Simulation summary

C22H20N6NiS4 [P-1, no. 2] by r2SCAN+rVV10 -> Vzz at the Ni nucleus -15.6 ×10²¹ V/m², EFG asymmetry (Ni) 0.61, abs(CQ) for Ni 61.1 MHz, highest Ni NQR frequency 32.4 MHz
MnFr2Se2 [Ibam, no. 72] by r2SCAN+rVV10 -> Vzz at the Se nucleus -5.50 ×10²¹ V/m², EFG asymmetry (Se) 0.05
CuSc2N [Cmcm, no. 63] by r2SCAN -> Vzz at the Cu nucleus -5.96 ×10²¹ V/m², EFG asymmetry (Cu) 0.44, abs(CQ) for Cu 31.7 MHz, highest Cu NQR frequency 16.4 MHz, Vzz at the N nucleus 0.51 ×10²¹ V/m², EFG asymmetry (N) 0.51
Na2CuInF7 [Pnma] by r2SCAN+U -> Vzz at the Cu nucleus 24.0 ×10²¹ V/m², EFG asymmetry (Cu) 0.86, abs(CQ) for Cu 128 MHz, highest Cu NQR frequency 71.2 MHz, Vzz at the In nucleus 8.05 ×10²¹ V/m², EFG asymmetry (In) 0.66
CsMgZn3P3 [Pmm2] by r2SCAN -> Vzz at the Cs nucleus -4.16 ×10²¹ V/m², EFG asymmetry (Cs) 0.10, abs(CQ) for Cs 0.345 MHz, highest Cs NQR frequency 0.074 MHz, Vzz at the Mg nucleus -1.47 ×10²¹ V/m², EFG asymmetry (Mg) 0.53
CoSbS3 [Pnma, no. 62] by r2SCAN -> Vzz at the Co nucleus -2.24 ×10²¹ V/m², EFG asymmetry (Co) 0.03, abs(CQ) for Co 22.7 MHz, highest Co NQR frequency 4.87 MHz, Vzz at the Sb nucleus -23.2 ×10²¹ V/m², EFG asymmetry (Sb) 0.19
Tl2IrBr2Cl4 [C2/m] by r2SCAN+rVV10 -> Vzz at the Cl nucleus 18.7 ×10²¹ V/m², EFG asymmetry (Cl) 0.06, abs(CQ) for Cl 36.9 MHz, highest Cl NQR frequency 18.5 MHz
V12CuGa3 [Pmmm] by r2SCAN -> Vzz at the Cu nucleus 1.14 ×10²¹ V/m², EFG asymmetry (Cu) 0.80, abs(CQ) for Cu 6.04 MHz, highest Cu NQR frequency 3.33 MHz
Sn2Hf2Y2N [I4/mmm, no. 139] by r2SCAN -> Vzz at the Sn nucleus -2.56 ×10²¹ V/m², EFG asymmetry (Sn) 0.00, Vzz at the N nucleus 3.29 ×10²¹ V/m², EFG asymmetry (N) 0.00, abs(CQ) for N 1.62 MHz, highest N NQR frequency 1.22 MHz
WCoNi2 [Cmcm] by r2SCAN -> Vzz at the W nucleus -8.02 ×10²¹ V/m², EFG asymmetry (W) 0.22, Vzz at the Co nucleus 2.32 ×10²¹ V/m², EFG asymmetry (Co) 0.72, abs(CQ) for Co 23.6 MHz, highest Co NQR frequency 4.77 MHz
Fe17La2C2 [C2/m, no. 12] by r2SCAN -> Vzz at the La nucleus -12.3 ×10²¹ V/m², EFG asymmetry (La) 0.58, abs(CQ) for La 61.5 MHz, highest La NQR frequency 12.7 MHz, Vzz at the C nucleus 1.56 ×10²¹ V/m², EFG asymmetry (C) 0.18
RbPBr3 [P-1, no. 2] by r2SCAN+rVV10 -> Vzz at the Rb nucleus 4.08 ×10²¹ V/m², EFG asymmetry (Rb) 0.28, abs(CQ) for Rb 13.2 MHz, highest Rb NQR frequency 6.67 MHz, Vzz at the P nucleus -13.0 ×10²¹ V/m², EFG asymmetry (P) 0.42
Tm2Ru2O7 [Fd-3m] by r2SCAN -> Vzz at the Ru nucleus -14.8 ×10²¹ V/m², EFG asymmetry (Ru) 0.05, abs(CQ) for Ru 164 MHz, highest Ru NQR frequency 49.3 MHz
Tc3Sc3Pa [R3m, no. 160] by r2SCAN -> Vzz at the Sc nucleus 4.04 ×10²¹ V/m², EFG asymmetry (Sc) 0.21, abs(CQ) for Sc 21.5 MHz, highest Sc NQR frequency 4.58 MHz, Vzz at the Tc nucleus 14.9 ×10²¹ V/m², EFG asymmetry (Tc) 0.16
Zn4Rh2Ba3 [C2/m, no. 12] by r2SCAN -> Vzz at the Rh nucleus 3.93 ×10²¹ V/m², EFG asymmetry (Rh) 0.51
Rh3PdTe6 [R3, no. 146] by r2SCAN -> Vzz at the Pd nucleus 0.63 ×10²¹ V/m², EFG asymmetry (Pd) 0.00, abs(CQ) for Pd 10.0 MHz, highest Pd NQR frequency 3.01 MHz
RuCrSr2O6 [C2/m, no. 12] by r2SCAN+U -> Vzz at the Sr nucleus -1.27 ×10²¹ V/m², EFG asymmetry (Sr) 0.52, abs(CQ) for Sr 9.40 MHz, highest Sr NQR frequency 1.53 MHz, Vzz at the Cr nucleus -0.20 ×10²¹ V/m², EFG asymmetry (Cr) 0.75
CuSc6Sb2 [P-62m, no. 189] by r2SCAN -> Vzz at the Cu nucleus 2.11 ×10²¹ V/m², EFG asymmetry (Cu) 0.00, abs(CQ) for Cu 11.2 MHz, highest Cu NQR frequency 5.61 MHz, Vzz at the Sb nucleus -0.60 ×10²¹ V/m², EFG asymmetry (Sb) 0.00
NaGaO2 (sodium gallate) [R-3m, no. 166] by r2SCAN -> Vzz at the Na nucleus -1.27 ×10²¹ V/m², EFG asymmetry (Na) 0.00, abs(CQ) for Na 3.20 MHz, highest Na NQR frequency 1.60 MHz, Vzz at the Ga nucleus 2.28 ×10²¹ V/m², EFG asymmetry (Ga) 0.00 [experiment: NaGaO2 (Pna21): field gradient asymmetry = 0.4 (for Ga, by solid-state NMR, on a powder)]
Fe2Co5Ge [Pbam] by r2SCAN -> Vzz at the Fe nucleus -2.50 ×10²¹ V/m², EFG asymmetry (Fe) 0.36, Vzz at the Ge nucleus 2.59 ×10²¹ V/m², EFG asymmetry (Ge) 0.63, abs(CQ) for Ge 12.3 MHz, highest Ge NQR frequency 1.98 MHz
GaZnAgMg2 [P21/m, no. 11] by r2SCAN -> Vzz at the Ag nucleus 4.32 ×10²¹ V/m², EFG asymmetry (Ag) 0.77, Vzz at the Zn nucleus 5.11 ×10²¹ V/m², EFG asymmetry (Zn) 0.30, abs(CQ) for Zn 15.1 MHz, highest Zn NQR frequency 4.44 MHz
Rh2Sr2Ge [Fdd2, no. 43] by r2SCAN -> Vzz at the Ge nucleus -10.4 ×10²¹ V/m², EFG asymmetry (Ge) 0.52, abs(CQ) for Ge 49.3 MHz, highest Ge NQR frequency 8.03 MHz
Al4Sc2Ba6O15 [P2/c, no. 13] by r2SCAN -> Vzz at the Sc nucleus 5.10 ×10²¹ V/m², EFG asymmetry (Sc) 0.25, abs(CQ) for Sc 27.1 MHz, highest Sc NQR frequency 5.78 MHz
Y3MgZn8 [R3m] by r2SCAN -> Vzz at the Mg nucleus -0.16 ×10²¹ V/m², EFG asymmetry (Mg) 0.00, abs(CQ) for Mg 0.759 MHz, highest Mg NQR frequency 0.228 MHz
Eu2CsCl5 [I4/mcm, no. 140] by r2SCAN+rVV10 -> Vzz at the Cs nucleus -0.83 ×10²¹ V/m², EFG asymmetry (Cs) 0.00, abs(CQ) for Cs 0.069 MHz, highest Cs NQR frequency 0.015 MHz, Vzz at the Eu nucleus -2.84 ×10²¹ V/m², EFG asymmetry (Eu) 0.53
Ga2VNb [P4/mmm, no. 123] by r2SCAN -> Vzz at the Nb nucleus 5.45 ×10²¹ V/m², EFG asymmetry (Nb) 0.00, abs(CQ) for Nb 42.2 MHz, highest Nb NQR frequency 7.03 MHz, Vzz at the V nucleus 2.98 ×10²¹ V/m², EFG asymmetry (V) 0.00
Ag2AcO4 [C2/c, no. 15] by r2SCAN -> Vzz at the Ac nucleus 3.71 ×10²¹ V/m², EFG asymmetry (Ac) 0.75
Zr3Sc2C4 [C2/m, no. 12] by r2SCAN -> Vzz at the Sc nucleus -4.24 ×10²¹ V/m², EFG asymmetry (Sc) 0.12, abs(CQ) for Sc 22.5 MHz, highest Sc NQR frequency 4.82 MHz
Ga4NbO8 [C2/m] by r2SCAN -> Vzz at the Nb nucleus -6.79 ×10²¹ V/m², EFG asymmetry (Nb) 0.33, abs(CQ) for Nb 52.5 MHz, highest Nb NQR frequency 8.68 MHz
Eu2Cu(SO4)2(OH)4 [P21/c] by r2SCAN+U -> Vzz at the Cu nucleus -11.6 ×10²¹ V/m², EFG asymmetry (Cu) 0.09, abs(CQ) for Cu 61.8 MHz, highest Cu NQR frequency 31.0 MHz, Vzz at the S nucleus -2.59 ×10²¹ V/m², EFG asymmetry (S) 0.84
PbRb4Ge3Br12 [Im-3m, no. 229] by r2SCAN+rVV10 -> Vzz at the Rb nucleus 0.57 ×10²¹ V/m², EFG asymmetry (Rb) 0.00, abs(CQ) for Rb 1.84 MHz, highest Rb NQR frequency 0.919 MHz, Vzz at the Pb nucleus 0.00 ×10²¹ V/m², Vzz at the Ge nucleus -1.97 ×10²¹ V/m²
Hg2Li3SbO6 [C2/m, no. 12] by r2SCAN -> Vzz at the Sb nucleus 3.32 ×10²¹ V/m², EFG asymmetry (Sb) 0.44, abs(CQ) for Sb 43.6 MHz, highest Sb NQR frequency 12.6 MHz